Computed values

1. InGaS2Se (Cmc21): PBEsol+D3(BJ) reciprocal of the direction-averaged inverse hole effective mass 0.657 m_0
2. Hf3PO (Cmcm): GGA-PBEsol average DOS within approximately ±0.2 eV of the Fermi level 0.535 states/eV per atom, G_Hill 86.39 GPa, modulus of elasticity (Hill average) 224.1 GPa, polycrystalline Poisson's ratio ν (Hill average) 0.297, polycrystalline longitudinal elastic wave velocity v_l 4.824 km s⁻¹, transverse acoustic velocity v_T in polycrystalline form 2.593 km s⁻¹
3. La2Ru3CoZn4 (P-4m2): r2SCAN meta-GGA average DOS within approximately ±0.2 eV of the Fermi level 0.865 states/eV per atom, maximum site-projected spin moment 1.697 μ_B
4. LiAgCrO4 (I-4), lattice parameters set to LiAgMoO4 values: HSE06 hybrid DFT computed lowest direct band-gap energy E_dir 3.109 eV
5. YRu4Si6 (I-42m), uniaxial ε_[110] = -4.5%, ε_⊥ = 0: GGA-PBEsol average DOS within approximately ±0.4 eV of the Fermi level 0.325 states/eV per atom, energy difference ΔE with respect to the unstrained lattice 31.27 meV atom⁻¹, uniaxial stress σ (positive in tension) -14.69 GPa
6. TiCo5 (Cm): GGA-PBEsol total magnetic moment per atom 0.85 μB/atom
7. Ba5Bi2OTe (P4/mmm): GGA-PBEsol formation energy from the elements -1.55 eV/atom
8. Mg5S2SeTe2 (Cm): HSE06 hybrid DFT atomic volume 27.3 Å³ per atom
9. Co2B (I4/mcm), +1% uniaxial strain along [110]: HSE06 hybrid DFT (remark: doubtful) atomic volume 8.7 Å³ per atom [expt.: unstrained Co2B (I4/mcm): volume 8.85 Å³/atom (diffraction)]
10. Hf3NbO8 (Cmmm): DFT-LDA formation energy from the elements -3.52 eV/atom
11. Cd2Zn3Se3Te2 (R3m), under 1.5 GPa: HSE06 hybrid DFT lattice constant a 4.228 Å, c-axis lattice parameter 52.31 Å, mass per unit volume 5.618 g/cc, mean distance to the closest neighbouring atom 2.557 Å, shortest Se–X distance (X in the first shell) 2.445 Å, largest Se–ligand distance in the first coordination shell 2.636 Å
12. CaSnC2O6 (R-3): GGA-PBEsol formation energy from the elements -1.86 eV/atom